First-principles data

Crystal & Space group & Case & Theory & Remark & Result & experimental value \\
\hline
alabandite (MnS) & - & - & r²SCAN+rVV10 & - & highest magnetic moment on any atom 4.28 μB; magnetic polarization J 0.00 T; lowest energy among non-FM spin configurations, referenced to FM -123 meV per magnetic atom & ordered moment = 4.54 μB (powder, for Mn, 4.2 K, neutron diffraction) \\
Rh$_{6}$MgCe$_{4}$Ge$_{6}$ & Im$\bar{3}$m, no. 229 & - & DFT (r2SCAN) & - & average volume per atom 19 A^3/atom & - \\
PdPS & Pbcn, no. 60 & - & DFT (r2SCAN) & - & average volume per atom 19 A^3/atom & - \\
NbSb & Cmcm, no. 63 & - & r²SCAN+rVV10 & - & enthalpy of formation -0.1 eV per atom & - \\
CsBr$_{3}$F & P4/mmm, no. 123 & - & optB86b-vdW & - & enthalpy of formation -1.0 eV per atom & - \\
AlO(OH) & Pmn21 & - & r²SCAN+D4 & - & enthalpy of formation -2.5 eV per atom & AlO(OH) (boehmite, Cmcm): formation enthalpy = -985.3 kJ/mol (298 K) \\
CaBiSbO6 & P312 & - & hybrid DFT (HSE06) & - & calculated E$_{g}$ (direct) 3.52 eV & - \\
Mo$_{2}$TiB$_{4}$ & Immm, no. 71 & - & DFT (r2SCAN) & - & root mean square Fermi velocity 5.99 10⁵ m/s & - \\
CoCaN & P4$_{2}$/mmc, no. 131 & - & DFT (r2SCAN) & - & average volume per atom 15 A^3/atom & - \\
MoCsAsO$_{6}$ & Pnma, no. 62 & - & an independent-particle absorption spectrum (r²SCAN, shifted to HSE06's gap) & - & birefringence Δn at 589 nm 0.118; real refractive index (589 nm) 2.30; calculated energy of the absorption threshold above the fundamental gap 0.02 eV & - \\
rhombohedral GaLaO$_{3}$ & R$\bar{3}$c, no. 167 & temperature: 300 & Boltzmann equation in r²SCAN & - & mean phonon thermal conductivity at 300 K calculated with the r2SCAN functional 3.36 W/m·K & - \\
KBrCl$_{4}$ & P$\bar{1}$, no. 2 & - & DFT (r2SCAN) & - & net spin moment 0.0 Bohr magnetons per atom & - \\
NbNS & Pmmn, no. 59 & - & DFT (r2SCAN) & - & calculated E$_{gap}$ 0.6 eV & - \\
NaK$_{5}$ & P6$_{3}$/mmc, no. 194 & - & DFT (r2SCAN) & - & net spin moment 0.0 Bohr magnetons per atom & - \\
AlLi$_{3}$F$_{6}$ & C2/m, no. 12 & - & DFT (r2SCAN) & - & enthalpy of formation -3.4 eV per atom & AlLi3F6 (rhomb): formation enthalpy = -3376.5 kJ/mol (298 K) \\
SrCO$_{3}$ & P6$_{3}$mc, no. 186 & - & DFT (r2SCAN) & without LO-TO splitting & highest-frequency Γ mode without LO–TO splitting 1473 cm^-1 & SrCO3 (Pnma): highest zone-centre phonon = 1546 cm⁻¹ (298 K, Raman spectroscopy) \\
Zn$_{2}$AuRh & P4/mmm, no. 123 & - & isotropic Eliashberg theory in r²SCAN & - & isotropic Migdal–Eliashberg critical temperature 0.0 K & - \\
LiHCl$_{2}$ & Pmn2$_{1}$, no. 31 & - & DFT (LDA) & - & TD-DFT optical penetration depth δ$_{p}$ at λ = 30.4 nm 347.3 nm; TD-DFT optical penetration depth δ$_{p}$ at λ = 58.4 nm 12.0 nm; reflectivity at 30.4 nm (TDDFT) 0.28 %; reflectivity at 58.4 nm (TDDFT) 8.6 %; optical penetration depth at 30.4 nm divided by that at 58.4 nm 29.1 & - \\
ilmenite-type SnMgO$_{3}$ & R$\bar{3}$, no. 148 & - & hybrid DFT (HSE06) & - & calculated E$_{gap}$ 4.6 eV & SnMgO3 (phase not stated): optical gap = 3.38 eV (film, direct allowed, spray-deposited from 1:1 Mg:Sn solution, annealed at 500 C, Tauc plot) \\
Pb$_{3}$PdCa$_{3}$Li$_{2}$ & P$\bar{6}$m2, no. 187 & - & DFT (r2SCAN) & - & enthalpy of formation -0.6 eV per atom & - \\
KBa4Sb3O & I4/mcm & - & r²SCAN+rVV10 & - & calculated Kane energy at the minimum direct band gap 0.02 eV; calculated energy of the absorption threshold above the fundamental gap 0.35 eV & - \\
ThK$_{2}$F$_{6}$ & P$\bar{6}$2m, no. 189 & - & r²SCAN+rVV10 & - & crystallographic density D$_{x}$ 5.06 g/cm³; energy above the lowest-energy combination of other phases -34 meV per atom; E$_{coh}$ per atom 5.44 eV per atom & density = 4910 kg/m³ (hexagonal) \\
BaPbGeI4 & P2/m & - & r²SCAN+rVV10 & - & average volume per atom 47 A^3/atom & - \\
HgLi$_{2}$O$_{2}$ & I4/mmm, no. 139 & - & r²SCAN, of the electrons alone & - & birefringence δ 0.148; real part of the refractive index 2.130 & - \\
YHS & P-6m2 & temperature: 300, bands: hse06, carriers: holes, doping: 19 & strained cells' stresses (r²SCAN) & - & longitudinal elastic stiffness given to AMSET 196 GPa & - \\
AlLiF$_{4}$ & I$\bar{4}$m2, no. 119 & - & DFT (r2SCAN) & - & net spin moment 0.0 Bohr magnetons per atom & - \\
BaTeS$_{3}$ & P2$_{1}$/m, no. 11 & - & hybrid DFT (HSE06) & - & calculated E$_{g}$ (direct) 2.50 eV & - \\
Cd3Br2F4 & R-3m & - & r²SCAN+D4 & - & crystallographic density D$_{x}$ 5.80 g/cm³; energy above the lowest-energy combination of other phases 12 meV per atom & - \\
Cs$_{2}$GeSbAs & P$\bar{1}$, no. 2 & - & hybrid DFT (HSE06) & - & calculated E$_{gap}$ 1.2 eV & - \\
NaHTe & R3m, no. 160 & - & rev-vdW-DF2 & - & enthalpy of formation -0.4 eV per atom & - \\
Ta$_{2}$Sr$_{2}$O$_{7}$ & Cmc2$_{1}$, no. 36 & - & DFT (r2SCAN) & - & ε$_{∞}$ 4.12; lowest optical phonon frequency ω$_{opt}$(Γ) 21 cm^-1; frequency of the highest optical mode at the Γ point (LO–TO splitting included) 879 cm^-1; average frequency of the IR-active modes 29 cm^-1 & - \\
CeCa$_{2}$Si$_{5}$ & Amm2, no. 38 & - & DFT (r2SCAN) & - & net spin moment 0.0 Bohr magnetons per atom & - \\